## chalcopyrite MgSiP2 (space group I-42d)
LDA results
volume: 20.3 Å³/atom
measured: volume 20.65 Å³/atom (diffraction)

## RuMnTi$_2$ (space group Fm$\bar{3}$m, no. 225)
RPA@PBEsol results
remark: doubtful: it includes the strain energy of another functional's geometry
formation energy: -0.49 eV/atom

## Zn$_5$Pt$_3$ (space group Cmmm, no. 65)
r2SCAN results
electron-phonon coupling constant λ: 0.306
electrons' mean free path at 300 K: 15.12 nm

## PbLa2SnO6 (space group R3)
r2SCAN results
static dielectric constant: 22.3